Computed values

| Crystal | Space group | Method | ΔHf [eV/atom] | experiment |
|---|---|---|---|---|
| HfZr2O6 | P21/c | DFT (r2SCAN) | -3.76 | - |
| LaInSe3 | P4mm | r2SCAN+rVV10 | -1.41 | - |
| KGd4H3Br8 | P21/m | DFT (r2SCAN) | -1.70 | - |
| Ca4SnBi4 | P-43n | DFT (r2SCAN) | -0.76 | - |
| Sc3VFe5 | R-3m | DFT (r2SCAN) | -0.15 | - |
| AlHfVO6 | P21/c | DFT (r2SCAN) | -3.10 | - |
| ferric arsenate | C2221 | r2SCAN+U+rVV10 | -1.46 | FeAsO4 (P21/c): formation enthalpy = -899 kJ/mol (298.15 K, calorimetry) |
| Mo3Al2C | P4132 | DFT (r2SCAN) | -0.20 | - |
| BaNb2Co2As4 | Pmna | r2SCAN+rVV10 | -0.63 | - |
| V3AlC2 | P63/mmc | DFT (r2SCAN) | -0.61 | - |
| B2O3 | R3 | r2SCAN+rVV10 | -2.50 | B2O3 (hexagonal, P3121): formation enthalpy = -1273.5 kJ/mol (298 K) |
| Sc2Ir5GaB2 | P4/mbm | DFT (r2SCAN) | -0.91 | - |